Computed values

α-N [Pa-3, cubic], +2.25% shear, axes [001] and [110]
functional: rev-vdW-DF2
theoretical minimum direct band gap: 7.107 eV
measured: N2 (Pa-3): optical gap = 8.5 eV (film, 6 K, VUV absorption)

I6 In2 K1 Y1 [R3, rhombohedral]
functional: PBEsol
theoretical minimum direct band gap: 2.229 eV

Ge2Si3 [Imma]
functional: PBEsol
theoretical minimum direct band gap: 0.282 eV

C₅H₈BrIN₂OTe [P-1, triclinic]
functional: SCAN0
theoretical minimum direct band gap: 3.665 eV

C₁₃H₆Se₁₂ [P-1, triclinic]
functional: r2SCAN+D3(BJ)
theoretical minimum direct band gap: 0.911 eV

zircon-type LuVO₄ [I4₁/amd, tetragonal], uniaxial strain ε = +0.5% along [110]
functional: PBEsol
theoretical minimum direct band gap: 2.876 eV
measured: unstrained LuVO4 (I41/amd): band gap = 3.79 eV (normal-incidence reflectance maximum)

C₃H₆N₁₀Se₃ [P1, triclinic], at 2 GPa
functional: LDA
theoretical minimum direct band gap: 0.409 eV

anti-K2NiF4-type Ca₄As₂O, (100)-plane biaxial strain: +1.5%, cell clamped out of plane
functional: PBEsol
theoretical minimum direct band gap: 1.303 eV

Ag3 Cu1 In4 Te8 [P-4, tetragonal]
functional: HSE06
theoretical minimum direct band gap: 0.974 eV

O8 Pd2 Pt1 Zn2 [C2/m, monoclinic]
functional: LAK
theoretical minimum direct band gap: 1.388 eV

layered perovskite K₂SrTa₂O₇
functional: r2SCAN+SOC
theoretical minimum direct band gap: 3.023 eV

Al4 Br1 Cl1 I2 Se4 [P1, triclinic]
functional: B3LYP
theoretical minimum direct band gap: 3.322 eV

tetragonal scheelite BiVO₄ [I4₁/a, tetragonal], (001)-plane biaxial strain: +1.6%, cell clamped out of plane
functional: r²SCAN
theoretical minimum direct band gap: 2.569 eV

Al1 Bi1 O3 [P2₁/m, monoclinic]
functional: RS-DDH
theoretical minimum direct band gap: 4.510 eV

B2 Mg1 S4 [I4/m, tetragonal]
functional: AM05
theoretical minimum direct band gap: 2.326 eV

Pb2MgZn3S6 [Pm], on the lattice of Cd2MgZn3S6
functional: HSE06
theoretical minimum direct band gap: 2.131 eV

C₄H₆N₂O₂Ge [Pmmn, orthorhombic]
functional: HSE06+D3
theoretical minimum direct band gap: 6.647 eV

Cs2InBiBr6 [Fm-3m], +1% biaxial strain in the (001) plane
functional: B3LYP
theoretical minimum direct band gap: 1.930 eV

AlH3 [R-3c], at 10 GPa
functional: r²SCAN
theoretical minimum direct band gap: 4.107 eV
measured: AlH3 (R-3c) at ambient pressure: optical gap = 3.72 eV (powder, UV-vis diffuse reflectance absorption edge)

Li4UO5 [I4/m], +1.5% biaxial strain in the (001) plane
functional: DD-r2SCANH
theoretical minimum direct band gap: 5.102 eV

Cd2 O8 S1 Te1 [P-4m2, tetragonal]
functional: PBEsol
theoretical minimum direct band gap: 2.001 eV

Al3 Ga5 P8 [Amm2, orthorhombic]
functional: BLYP
theoretical minimum direct band gap: 1.808 eV

Sr2As2O2Se3 [C2/m]
functional: TASK
theoretical minimum direct band gap: 1.581 eV

K1 O1 Tl1 [C2/m, monoclinic]
functional: HSE06
theoretical minimum direct band gap: 2.664 eV
hole effective mass (harmonic mean over directions): 1.295 mₑ

Al4 Ge4 S1 Te3 [Pm, monoclinic], with the lattice vectors of Ga₄Ge₄Te₃S
functional: HSE06+D3(BJ)
theoretical minimum direct band gap: 1.249 eV

CsKCu2C4 [P4/mmm], +1.5% biaxial strain in the (001) plane, other dimensions held
functional: HSE06
theoretical minimum direct band gap: 3.153 eV

Cs2SiF6 [Fm-3m]
functional: HSE06
theoretical minimum direct band gap: 9.330 eV

Al1 La1 O1 Si1 [P6₃mc, hexagonal], at 5 GPa
functional: HSE06
theoretical minimum direct band gap: 1.578 eV
hole effective mass (harmonic mean over directions): 0.658 mₑ

Cu2 S4 Si1 Zn1 [Pmn2₁, orthorhombic], uniaxial strain ε = +3% along [010]
functional: LDA
theoretical minimum direct band gap: 1.616 eV
measured: unstrained Cu2 S4 Si1 Zn1 (wurtz-stannite, Pmn21): smallest direct gap = 3.32 eV (300 K)

S [P3₂21, trigonal], +1.5% (11-20) biaxial strain
functional: B3LYP
theoretical minimum direct band gap: 3.720 eV

N8 Si5 Sn1 [I-4, tetragonal]
functional: HSE06
theoretical minimum direct band gap: 4.993 eV

Hf2ZrTiSe8 [P2], -0.8% biaxial strain in the (100) plane
functional: r2SCAN+D3(BJ)
theoretical minimum direct band gap: 0.462 eV